DFT results

With r2SCAN meta-GGA, we obtain for a neutral Rb-on-Ag antisite in RbAg2FeV2O8 [P-3, No. 147] (42-atom simulation cell) (remark: not the ground state) a calculated maximum bandgap in the neighbourhood of the Fermi energy of 1.622 eV and a calculated HOMO-LUMO energy gap ΔEHL of 1.622 eV.
Calculations on a neutral vacancy on the Ta sublattice in TaNb4VN6 [R3, No. 146] (48-atom simulation cell) with GGA-PBEsol yield a D(E) averaged from about 0.4 eV below to about 0.4 eV above EF of 0.301 states/eV per atom.
With rMS-RPBEl, we obtain for CrNi3S4 [P-43m, No. 215] a D(E) averaged from about 0.4 eV below to about 0.4 eV above EF of 0.647 states/eV per atom, a spin polarization around the Fermi energy of -28.58 % and a maximum local spin moment of 0.357 μ_B.
Calculations on a neutral Pb-on-Se antisite (site 4 of 4) in MgPb2Se3 [P-3m1, No. 164] (48-atom simulation cell) with r2SCAN meta-GGA (remark: doubtful: the moment doesn't fit the electron count, so bands are partly filled on this k-mesh) yield a calculated HOMO-LUMO energy gap ΔEHL of 0.000 eV.
With GGA-PBEsol, we obtain for a neutral O interstitial in MoPt2 [Cmcm] (36-atom cell) a D(E) averaged from about 0.4 eV below to about 0.4 eV above EF of 0.593 states/eV per atom.
Calculations on IrRh6Zn [P4/mmm, No. 123] with r2SCAN+SOC yield a D(E) averaged from about 0.4 eV below to about 0.4 eV above EF of 1.002 states/eV per atom.
Calculations on a (001) film of InSn2 (about 7 Å thick, with Pb for the outermost Sn) with sX-LDA yield an electron work function of 3.81 eV.
With HSE06 hybrid DFT, we obtain for ordered ZnS0.25Se0.75 [Cm, No. 8] a lattice parameter a of 13.21 Å, a lattice constant b of 3.982 Å, a lattice parameter c of 6.897 Å, a volumetric mass density of 4.933 g/cc, a mean nearest-neighbor separation of 2.409 Å and an angle β between the conventional lattice vectors a and c of 100.0 °.
Calculations on stishovite (silicon(IV) oxide) [P42/mnm, No. 136] with HSE06 hybrid DFT yield a calculated maximum bandgap in the neighbourhood of the Fermi energy of 7.783 eV and a calculated HOMO-LUMO energy gap ΔEHL of 7.783 eV. Experiment gives SiO2 (P42/mnm) an optical gap of 8.75 eV (single crystal, 290 K, optical absorption threshold).
Calculations on Y5Si3 [Fmmm] with OFR2 yield a D(E) averaged from about 0.4 eV below to about 0.4 eV above EF of 1.085 states/eV per atom.
Calculations on tristrontium aluminate [I4/mmm, No. 139] with MACE-MPA-0 (machine-learned potential) (remark: without LO-TO splitting) yield a highest phonon wavenumber at q = 0 (without LO–TO splitting) of 706 cm-1.
With r2SCAN+rVV10, we obtain for Cd substituting for Lu in Lu2Sn2O7 [Fd-3m] (1 in 8) a ΔE_sub of 8.47 eV.
Calculations on Sc5BiTe4(010) surface [Immm, No. 71] (11.7 Å slab) with DFT-LDA yield a D(E) averaged from about 0.2 eV below to about 0.2 eV above EF of 0.742 states/eV per atom.
Calculations on TiCoNiCu(110) surface [P4mm, No. 99] (8.4 Å slab) with r2SCAN meta-GGA (remark: doubtful) yield an electron work function of 4.52 eV.
With r2SCAN+SOC, we obtain for YCu2As2(11-20) surface [P-3m1, No. 164] (6.0 Å slab) an electron work function of 4.39 eV.
With r2SCAN meta-GGA, we obtain for Pd3Au3InSb [Pm] a cell volume per atom of 17.4 Å^3/atom.